DFT results

NbSi3C4 [Pm, no. 6] by GFN1-xTB (tight binding) => mean density of states in a window of roughly ±0.4 eV centred on EF 0.439 states/eV per atom
La2InGa [Fm-3m], (110) surface, 8.1 Å film by rev-vdW-DF2 => mean density of states in a window of roughly ±0.2 eV centred on EF 1.236 states/eV per atom
ordered CdSe0.5Te0.5 [Cm, no. 8], substitutional arsenic impurity at the tellurium site (site 3 of 4), with 25% arsenic by r²SCAN => unit cell dimension a 30.43 Å, b lattice parameter 4.395 Å, unit cell dimension c 7.663 Å, avg. dopant–NN distance (4 neighbors) 2.618 Å, relative variation of the volume per atom -3.057 %
BeCsBr3 [Cmc2_1, no. 36], (0 1 0) face, 7.1 Å thick by N12-SX => conduction band minimum below the vacuum level 1.30 eV
Mg2Sc2Co [I4/mmm], (101) surface, 12.3 Å film by r²SCAN => mean density of states in a window of roughly ±0.2 eV centred on EF 0.595 states/eV per atom, near-EF spin polarization 13.94 %, max. atomic spin moment ms 1.381 μB
NpLiNa3O5 [Cm, no. 8] by PBEsol => ΔHf -2.25 eV atom⁻¹
Ga8P3As4Sb [Pm], neutral P-on-As antisite (site 3 of 4), 32-atom cell, from the pure elements by r2SCAN+SOC => formation energy E_f -0.09 eV
CoGeTe [Pbca, no. 61], neutral germanium vacancy, 24-atom host supercell by PBEsol (remark: doubtful: the moment doesn't fit the electron count, so bands are partly filled on this k-mesh) => total magnetic moment per cell 1.675 μB, max. atomic spin moment ms 0.675 μB
Li3Tl [Fm-3m], Sn substituting for Tl, 1 in 8 by HSE06 => mean density of states in a window of roughly ±0.4 eV centred on EF 0.335 states/eV per atom
BiIrBa2O6 [P-1, no. 2] by LDA (remark: doubtful: it includes the strain energy of another functional's geometry) => ΔHf -2.16 eV atom⁻¹
Ti2ZrTe6 [P-31m, no. 162], 2D form, 1L by HSE06 => calculated bandgap energy 0.00 eV
Fe2PtNi [I4/mmm], (100) surface, 5.5 Å film by HSE06 => work function Φ 4.45 eV
CrLa2O6 [C2/c, no. 15], substitutional chlorine impurity at the oxygen site (site 3 of 3), sublattice concentration 1/24 by DD-PBE0 => calculated width of the largest electronic gap close to EF 2.742 eV, calculated HOMO-LUMO gap 2.742 eV, total magnetic moment per cell 1 μB, max. atomic spin moment ms 0.822 μB; vs experimental value: undoped CrLa2O6 (C2/c): band gap 2.39 eV (powder, diffuse reflectance absorption edge)
NiPt2Fe [P4/mmm, no. 123], substitutional manganese impurity at the iron site, sublattice concentration 1/8 by BEEF-vdW => mean density of states in a window of roughly ±0.4 eV centred on EF 0.892 states/eV per atom, near-EF spin polarization -51.69 %, total magnetic moment per cell 38.45 μB, max. atomic spin moment ms 3.749 μB
GaSi3Sn4Bi4 [Cm, no. 8] by MS-B86bl => mean density of states in a window of roughly ±0.4 eV centred on EF 0.502 states/eV per atom
ZrSHCl [R3m, no. 160], neutral native chlorine interstitial, vs. pure elements, 28 atoms/cell by HSE06+D3(BJ) (remark: doubtful: it includes the strain energy of another functional's geometry) => formation energy E_f 2.93 eV
RuCeSi3 [I4mm, no. 107], substitutional osmium impurity at the ruthenium site, sublattice concentration 1/5 by PBEsol => mean density of states in a window of roughly ±0.4 eV centred on EF 1.598 states/eV per atom
4H-Ag, (11-20) face, 8.6 Å thick by PBEsol => work function Φ 4.30 eV; vs experimental value: Ag (Fm-3m): work function 4.74 eV
TaFe4In [F-43m], neutral Ta-on-Fe antisite, 24-atom cell, from the pure elements by rMS-RPBEl (remark: doubtful: it includes the strain energy of another functional's geometry) => formation energy E_f 1.22 eV
Al2Ti6P [P-62m, no. 189] by r²SCAN => unit cell dimension a 7.147 Å, unit cell dimension c 3.295 Å, density 4.240 g/cc, average nearest-neighbor distance 2.614 Å, average distance from Al to its 11 nearest neighbors 2.840 Å
VGaCGe, 2D form by LDA => mean density of states in a window of roughly ±0.4 eV centred on EF 0.560 states/eV per atom
α-AuTi by PET-OMat-S (machine-learned potential) => ΔHf -0.45 eV atom⁻¹
PbSnS2 [P4/mmm] by r²SCAN => atomic volume 25.7 Å³/atom
BiPd4As3 [Imm2, no. 44], (0 1 0) face, 6.0 Å thick by HSE12s => work function Φ 5.15 eV
ordered TiSi0.5Ge1.5 [C222, no. 21] by r²SCAN => unit cell dimension a 4.970 Å, b lattice parameter 8.521 Å, unit cell dimension c 8.699 Å
Ni4Pt4Co [I4/mmm, no. 139] by PBEsol => ΔHf -0.03 eV atom⁻¹
tetragonal MoFeSr2O6 [I4/m, no. 87] by PBEsol+SOC => magnetic moment per atom 0.40 Bohr magnetons per atom; vs experimental value: saturation moment per atom 0.325 μB (tetragonal double perovskite, 100 K, 11.69% Fe/Mo antisite defects)
YAuO [P4/nmm], (100) surface, 7.6 Å film by SG4 => conduction band minimum below the vacuum level 3.16 eV
AgAuAl2STe3 [P1] by PBEsol => CBM effective mass 0.09 m₀
TiGe3O8 [P2/m], neutral O vacancy (site 1 of 4), 48-atom cell by PBEsol => calculated width of the largest electronic gap close to EF 0.925 eV, calculated HOMO-LUMO gap 0.925 eV
Bi2CaO4 [C2/m, no. 12], (0 0 1) face, 18.3 Å thick by LDA => conduction band minimum below the vacuum level 3.96 eV
ordered CaSnSe0.5S1.5 [I4/mmm, no. 139] by r²SCAN => ΔHf -1.41 eV atom⁻¹